HSE06 predicts that P2Se5 (No. 14) (on the r2SCAN+rVV10 structure) has a theoretical Eg^dir of 1.98 eV.
HSE06+D3 predicts that cubic BaZrO3 (No. 221) has a theoretical Eg^dir of 5.02 eV. When BaZrO3 (Pm-3m) is measured, the smallest direct gap is 4.89 eV (cubic perovskite, UV-visible transmittance).
PBE0 predicts that marcasite-type OsP2 has a theoretical Eg^dir of 2.52 eV.
HSE06+D3 gives NaB3O5 (No. 14) a theoretical Eg^dir of 7.16 eV.
MS2 predicts that Na2ZnGe2Se6 (No. 140) has a theoretical Eg^dir of 2.01 eV.
PBE0 gives MgB4 (Pnma) a theoretical Eg^dir of 1.75 eV.
HSE06 predicts that Tl2Hg3Te4 (C2/c) has a theoretical Eg^dir of 1.54 eV. When it is measured, the optical gap is 0.9 eV (at an unstated temperature).
PBE0 predicts that corundum-type V2O3 (No. 167) has a theoretical Eg^dir of 2.94 eV. Experimentally, V2O3 (monoclinic, C2/c) has an optical gap of 0.66 eV (low-temperature insulating phase).
HSE06+D3 predicts that stibnite (Sb2S3) has a theoretical Eg^dir of 1.68 eV. Measurements on it find a smallest direct gap of 1.72 eV (single crystal, optical absorption).
PBE0 predicts that NaAsS2 (No. 14) has a theoretical Eg^dir of 2.69 eV. In the lab, it shows a band gap of 2.23 eV.
SCAN predicts that AlI3 (P21/c) has a theoretical Eg^dir of 3.59 eV.
HSE06+D3 gives Cs5P5Se12 (P-4) a theoretical Eg^dir of 2.41 eV. Experimentally, Cs5P5Se12 (P-4) has an optical gap of 2.17 eV (approximate, absorption edge).
HSE06+D3 predicts that Ba2InSbSe5 (No. 36) has a theoretical Eg^dir of 2.10 eV.
HSEsol predicts that K2S (Fm-3m) has a theoretical Eg^dir of 3.52 eV.
r2SCAN0 gives YAB (YAl3(BO3)4) (R32) a theoretical Eg^dir of 8.67 eV. When it is measured, the optical gap is 7.29 eV (vacuum-ultraviolet transmission cutoff).
LAK predicts that chalcopyrite AgGaTe2 has a theoretical Eg^dir of 0.77 eV. Measurements on AgGaTe2 (I-42d) find a band gap of 1.32 eV (chalcopyrite, 298 K, direct).